{"formula": "Cs2O", "sg": "P42/mnm", "lab value": "Cs2O (R-3m): volume 33.10 Å³/atom (diffraction)", "xc": "DFT-r2SCAN", "average volume per atom [Å3/atom]": 35.3}
{"formula": "ScTc2SiC", "sg": "Cmcm, No. 63", "xc": "DFT-r2SCAN", "compression modulus [GPa]": 191}
{"formula": "Cs2Zn3Se4", "sg": "Ibam, No. 72", "xc": "DFT-HSE06", "calculated band gap [eV]": 3.28}
{"formula": "Zn2Ti3O8", "sg": "R32", "xc": "r²SCANh", "ΔHf [eV/atom]": -2.77}
{"formula": "ScHf3Be4Ge4", "sg": "P-3m1", "xc": "DFT-r2SCAN", "room-temperature resistivity [μΩ-cm]": 18.2}
{"formula": "Ra2ZrTiO6", "sg": "Fm-3m", "xc": "DFT-HSE06", "magnetic moment [μ_B/atom]": 0.00}
{"formula": "Hf4Be4AlGe3", "sg": "P-6m2, No. 187", "xc": "DFT-PBEsol", "magnetic moment [μ_B/atom]": 0.00}
{"formula": "NaSn4As3", "sg": "R-3m, No. 166", "xc": "DFT-r2SCAN", "ΔHf [eV/atom]": -0.17}
{"formula": "CaCuO2", "sg": "C2/m, No. 12", "xc": "DFT-HSE06", "remark": "or more, without spin-orbit coupling", "largest principal hole effective mass (HSE06) [m_e]": 50}
{"formula": "Sc2S3", "sg": "C2/m", "xc": "DFT-r2SCAN", "compression modulus [GPa]": 63}
{"formula": "TaMo", "sg": "P4/nmm", "xc": "r²SCAN, from the Fermi surface", "average unscreened plasma frequency [eV]": 7.43}
{"formula": "Zr2SnGeTe2", "sg": "P4/nmm, No. 129", "case": "spin-orbit: if heavy", "xc": "the Boltzmann equation for a metal (r²SCAN, scaled by Ziman's formula, with PBEsol's spin-orbit correction)", "r2SCAN Ziman electron-phonon resistivity at 77 K, SOC-corrected where applicable [μΩ-cm]": 7.76}
{"formula": "AlB3O6", "sg": "P6_3/m, No. 176", "xc": "G0W0 from r²SCAN", "calculated lowest direct energy gap at the G0W0 level including spin–orbit interaction [eV]": 9.89, "calculated Eg,dir − Eg (G0W0+SOC) [eV]": 0.00}
{"formula": "Ba5B4O10F2", "sg": "C2/c, No. 15", "xc": "r²SCAN, of the electrons alone, at long wavelengths", "n_max − n_min": 0.023, "refraction index": 1.711}
{"formula": "SrMg3Hg2", "sg": "P6/mmm", "xc": "DFT-r2SCAN", "plasma frequency anisotropy ωp,mid/ωp,max along the principal axes": 0.80, "solar absorptance of a flat surface [%]": 26, "luminous transmittance in daylight (10 nm film) [%]": 33, "quasi-static Q_LSPR (−ε1/ε2) at 350 nm": 0.90, "reflectance at 350 nm [%]": 60, "polarization-dependent reflectance difference (350 nm) [points]": 5}
{"formula": "Lu2ScGa3O9", "sg": "P6_3cm, No. 185", "xc": "DFT-HSE06", "calculated band gap [eV]": 4.70}
{"formula": "MnTi2O6", "sg": "P4_2/mnm, No. 136", "xc": "PBEsol+U", "electronic contribution to the dielectric constant": 8.88, "lowest zone-centre optical mode frequency [cm-1]": 39, "wavenumber of the highest vibrational mode at the Brillouin zone center with TO–LO splitting [cm-1]": 784, "birefringence Δn at zero frequency": 1.28, "lowest polar transverse optical phonon frequency ωTO [cm-1]": 160}
{"formula": "CoGe2", "sg": "Fm-3m, No. 225", "xc": "DFT-r2SCAN", "square root of the Fermi-surface average of v_F² [10⁵ m/s]": 6.69, "a-axis plasma frequency [eV]": 5.73, "plasma frequency for light polarized along b [eV]": 5.73, "unscreened plasma frequency along c [eV]": 5.73}
{"formula": "Sb2Te3", "sg": "R-3m, No. 166", "xc": "HSE06+D3", "magnetic moment [μ_B/atom]": 0.00}
{"formula": "SrNbO2N", "sg": "Ima2, No. 46", "xc": "r²SCANh", "electronic contribution to the dielectric constant": 7.33, "lowest zone-centre optical mode frequency [cm-1]": -261, "wavenumber of the highest vibrational mode at the Brillouin zone center with TO–LO splitting [cm-1]": 1000}
{"formula": "Ta2IrAl3 (10-10) surface", "sg": "P6_3/mmc, No. 194", "xc": "DFT-r2SCAN", "surface energy σ [J m-2]": 2.02}
{"formula": "Zn3Zr2TiN6", "sg": "P31m", "xc": "r²SCANh", "electronic contribution to the dielectric constant": 7.89, "lowest zone-centre optical mode frequency [cm-1]": 101, "wavenumber of the highest vibrational mode at the Brillouin zone center with TO–LO splitting [cm-1]": 750}
{"formula": "As2S3", "sg": "P3_1, No. 144", "case": "temperature: 600, bands: hse06, doping: 21", "xc": "Boltzmann transport with scattering in proportion to the density of states (r²SCAN's bands fitted to HSE06's, with spin-orbit coupling)", "Seebeck coefficient α with DOS-proportional scattering at an n-type doping level of 10²¹ cm⁻³ and 600 K [μV/K]": -23, "Seebeck coefficient α with DOS-proportional scattering at a p-type doping level of 10²¹ cm⁻³ and 600 K [μV/K]": -7}
{"formula": "CuGeAsTe", "sg": "P2_1/c, No. 14", "xc": "r²SCAN+rVV10", "average volume per atom [Å3/atom]": 24.1}